Simulation summary

Task: estimate the HSE06 hybrid DFT result for Ti3Pt3Ge2Si (P3m1, trigonal).
Answer: calculated minimum direct band gap 2.179 eV

Task: estimate the AM05+SOC result for LiBeZrAu (F-43m, cubic).
Answer: calculated minimum direct band gap 0.866 eV

Q: What does rMGGAC give for GaVO4 (gallium vanadate) (F-43m, cubic) (remark: doubtful: the run may have ended in a false, metastable or unconverged electronic or spin state)?
A: The calculated minimum direct band gap is 4.657 eV.

Q: What does M06-HF give for MgPb2SnSe4 (C2/m)?
A: The calculated minimum direct band gap is 4.862 eV.

Q: What does sX-LDA give for CaIn2PbBr6 (R3, rhombohedral)?
A: The calculated minimum direct band gap is 3.418 eV.

Q: What does HSE12+SOC give for SrCa5Te6 (C2/m, monoclinic)?
A: The calculated minimum direct band gap is 3.097 eV and the directional harmonic mean hole mass ⟨1/m_h*⟩⁻¹ is 0.301 m₀.

Q: What does RS-DDH+SOC give for Cs3RbSe2 (P-4m2, tetragonal) (at the lattice parameters of Cs3RbTe2)?
A: The calculated minimum direct band gap is 3.234 eV.

Task: estimate the HSE06+D3 result for YOI (yttrium oxyiodide) (Pmmn, orthorhombic).
Answer: calculated minimum direct band gap 4.715 eV

Q: What does r²SCAN0 give for CsBi2F7 (Cmmm, orthorhombic)?
A: The calculated minimum direct band gap is 5.931 eV.

Task: estimate the PBE0@PBE result for KLaO2 (R-3m) (at 2.5 GPa).
Answer: calculated minimum direct band gap 6.114 eV

Task: estimate the HSE06 hybrid DFT result for Mg2AgInSe4 (I-42m, tetragonal) (pressure: 4 GPa).
Answer: calculated minimum direct band gap 2.403 eV

Task: estimate the r²SCANh result for Ag2CdGeS2Se2 (Fmm2, orthorhombic) (at the lattice parameters of Ag2CdSiS2Se2).
Answer: calculated minimum direct band gap 1.158 eV

Task: estimate the PBE0 result for CF5NS2 (P-1, triclinic) (pressure: 1 GPa).
Answer: calculated minimum direct band gap 5.276 eV

Q: What does HSE06 hybrid DFT give for Cs4ZnP2 (R-3m, rhombohedral) (-0.8% (0001) biaxial strain)?
A: The calculated minimum direct band gap is 1.861 eV.

Q: What does r2SCAN meta-GGA give for Cs2PbBrI3 (Immm, orthorhombic) (+0.8% (001) biaxial strain)?
A: The calculated minimum direct band gap is 2.283 eV.

Task: estimate the BEEF-vdW result for Pb4SSe2Te (P2/m) (-0.8% biaxial strain in the (001) plane).
Answer: calculated minimum direct band gap 0.432 eV

Q: What does DFT-LDA give for BeZn3S4 (P-4m2, tetragonal)?
A: The calculated minimum direct band gap is 2.446 eV.

Task: estimate the HSE06+D3(BJ) result for TiO2 (titanium dioxide) (R3m, rhombohedral) (at the lattice parameters of MoO2).
Answer: calculated minimum direct band gap 2.876 eV
Experiment gives unstrained TiO2 (anatase, I41/amd) a smallest direct gap of 3.5 eV.

Task: estimate the DFT (PBEsol) result for 3R-YCuO2 (+0.8% (0001) biaxial strain).
Answer: calculated minimum direct band gap 2.655 eV

Q: What does MS0 give for Cs2LiAg3F6 (C2, monoclinic) (at the lattice parameters of Cs2Na3LiF6)?
A: The calculated minimum direct band gap is 1.905 eV.

Task: estimate the HSE06 hybrid DFT result for 2H-gallium phosphide (-0.75% (10-10) biaxial strain).
Answer: calculated minimum direct band gap 2.114 eV
As measured, GaP (P63mc) has a band gap of 2.19 eV (nanostructure, film, 10 K, photoluminescence excitation).

Q: What does evGW0@PBEsol give for RbNaZn2As2 (P-3m1, trigonal)?
A: The calculated minimum direct band gap is 1.018 eV.

Task: estimate the MS0 result for Ca2AgAuO4 (C2/m).
Answer: calculated minimum direct band gap 1.604 eV

Q: What does HSE06 hybrid DFT give for LiScAuGa (F-43m, cubic)?
A: The calculated minimum direct band gap is 1.478 eV.